{"compound": "H4PF", "space_group": "P6_3mc", "method": "HSE06@PBE", "calculated widest gap near the Fermi level [eV]": 6.283, "calculated gap between filled and empty levels [eV]": 6.283}
{"compound": "Al2CS", "space_group": "R3m", "system": "under -3.6% of biaxial strain in the (0001) plane (on the ordered crystal's own axes)", "method": "PBEsol+D3", "calculated widest gap near the Fermi level [eV]": 0.505, "calculated gap between filled and empty levels [eV]": 0.505}
{"compound": "bromellite (BeO)", "system": "neutral O-site vacancy (V_O), 36-atom simulation cell", "observed": "undoped BeO (wurtzite, P63mc): band gap 10.6 eV", "method": "DFT (PBEsol)", "calculated widest gap near the Fermi level [eV]": 4.643, "calculated gap between filled and empty levels [eV]": 4.643}
{"compound": "MoSeTe", "space_group": "P-3m1", "system": "neutral Te vacancy, 24-atom cell", "method": "HSE06 hybrid DFT", "calculated widest gap near the Fermi level [eV]": 0.410, "calculated gap between filled and empty levels [eV]": 0.410, "net spin moment of the cell [μB]": 0.014, "largest spin moment on one atom [μB]": 0.036}
{"compound": "SnSiO4", "space_group": "C222_1", "system": "Bi substitutional on Sn (Bi_Sn), substituted fraction x = 1/4", "method": "HSE06@PBE", "calculated widest gap near the Fermi level [eV]": 2.042, "calculated gap between filled and empty levels [eV]": 1.499, "net spin moment of the cell [μB]": 1, "largest spin moment on one atom [μB]": 0.172}
{"compound": "CuPt-type GaInAs2", "system": "neutral As antisite on the In site (As_In), 28-atom simulation cell", "observed": "undoped Ga0.5In0.5As (alloy, F-43m): band gap 0.75 eV", "method": "HSEsol", "calculated widest gap near the Fermi level [eV]": 0.207, "calculated gap between filled and empty levels [eV]": 0.207}
{"compound": "ZrNiF6", "space_group": "Fm-3m", "system": "In substitutional on Ni (In_Ni), substituted fraction x = 1/4", "method": "HSE06 hybrid DFT", "remark": "doubtful: the moment doesn't fit the electron count, so bands are partly filled on this k-mesh", "calculated widest gap near the Fermi level [eV]": 4.827, "calculated gap between filled and empty levels [eV]": 0.000, "net spin moment of the cell [μB]": 5.25, "largest spin moment on one atom [μB]": 1.625}
{"compound": "wurtzite MgO", "system": "neutral O self-interstitial (O_i), 36-atom simulation cell", "observed": "undoped MgO (rocksalt, Fm-3m): band gap 7.5 eV (approximate value)", "method": "PBEsol+D3", "calculated widest gap near the Fermi level [eV]": 3.094, "calculated gap between filled and empty levels [eV]": 3.094}
{"compound": "spinel In2ZnO4", "space_group": "Fd-3m", "method": "HSE06 hybrid DFT", "calculated widest gap near the Fermi level [eV]": 2.943, "calculated gap between filled and empty levels [eV]": 2.943}
{"compound": "SnSSe", "space_group": "P3m1", "observed": "SnSSe (alloy, P-3m1): band gap 1.59 eV (nanostructure, diffuse reflectance)", "method": "r²SCAN+D3(BJ)", "calculated widest gap near the Fermi level [eV]": 1.007, "calculated gap between filled and empty levels [eV]": 1.007}
{"compound": "ZnHgCd2S4", "space_group": "P3m1", "system": "neutral Cd antisite on the Zn site (Cd_Zn), 32-atom simulation cell", "method": "DFT (PBEsol)", "calculated widest gap near the Fermi level [eV]": 0.525, "calculated gap between filled and empty levels [eV]": 0.525}
{"compound": "alpha-Al2S3", "space_group": "P61", "system": "neutral O interstitial, 30-atom cell", "observed": "undoped Al2S3 (α, P61): band gap 4.1 eV (300 K)", "method": "AM05", "calculated widest gap near the Fermi level [eV]": 2.868, "calculated gap between filled and empty levels [eV]": 2.868}
{"compound": "GaAl4As4Sb", "space_group": "R3m", "method": "DFT-LDA", "calculated widest gap near the Fermi level [eV]": 0.591, "calculated gap between filled and empty levels [eV]": 0.591}
{"compound": "AlAs", "space_group": "I-4m2", "system": "under +1.5% of biaxial strain in the (001) plane", "observed": "unstrained AlAs (zincblende, F-43m): band gap 2.15 eV (300 K, indirect)", "method": "DFT (PBE)", "calculated widest gap near the Fermi level [eV]": 1.351, "calculated gap between filled and empty levels [eV]": 1.351}
{"compound": "LiNa3I4", "space_group": "P-43m", "system": "Cd substitutional on Li (Cd_Li), substituted fraction x = 1/4", "method": "PBE+D4", "calculated widest gap near the Fermi level [eV]": 2.616, "calculated gap between filled and empty levels [eV]": 0.227}
{"compound": "MnCsI3", "space_group": "P6_3/mmc", "system": "neutral Mn-site vacancy (V_Mn), 30-atom simulation cell", "method": "DFT (PBE)", "calculated widest gap near the Fermi level [eV]": 0.896, "calculated gap between filled and empty levels [eV]": 0.141}
{"compound": "H2CdO2", "system": "free-standing 2D crystal", "method": "r2SCAN meta-GGA", "calculated widest gap near the Fermi level [eV]": 2.888, "calculated gap between filled and empty levels [eV]": 2.888}
{"compound": "Zn2SiO4-II", "observed": "Zn2SiO4 (willemite, R-3): band gap 5.4 eV", "method": "HSE06@PBE", "calculated widest gap near the Fermi level [eV]": 4.477, "calculated gap between filled and empty levels [eV]": 4.477}
{"compound": "AlScN2", "space_group": "R-3m", "method": "r2SCAN meta-GGA", "calculated widest gap near the Fermi level [eV]": 0.877, "calculated gap between filled and empty levels [eV]": 0.877}
{"compound": "Cd4S3Se", "space_group": "P3m1", "system": "neutral Se-site vacancy (V_Se), 32-atom simulation cell", "method": "PBE0@PBE", "calculated widest gap near the Fermi level [eV]": 2.373, "calculated gap between filled and empty levels [eV]": 2.373}
{"compound": "TiSiN2O", "space_group": "Cc", "system": "Cl substituting for O, 25% Cl", "method": "DFT (PBE)", "calculated widest gap near the Fermi level [eV]": 2.208, "calculated gap between filled and empty levels [eV]": 0.253}
{"compound": "RbBr", "space_group": "Immm", "system": "(110) biaxial strain, ε∥ = +3%", "observed": "unstrained RbBr (Fm-3m): band gap 7.2 eV", "method": "HSEsol", "calculated widest gap near the Fermi level [eV]": 5.102, "calculated gap between filled and empty levels [eV]": 5.102}
{"compound": "ZrHf3O8", "space_group": "I-42m", "system": "neutral O-site vacancy (V_O) (site 1 of 2), 24-atom simulation cell", "method": "r2SCAN meta-GGA", "calculated widest gap near the Fermi level [eV]": 2.810, "calculated gap between filled and empty levels [eV]": 1.422}
{"compound": "Ga7P5As2", "space_group": "Cm", "system": "Ge substitutional on P (Ge_P) (site 5 of 5), substituted fraction x = 1/15", "method": "DFT-LDA", "calculated widest gap near the Fermi level [eV]": 0.811, "calculated gap between filled and empty levels [eV]": 0.000}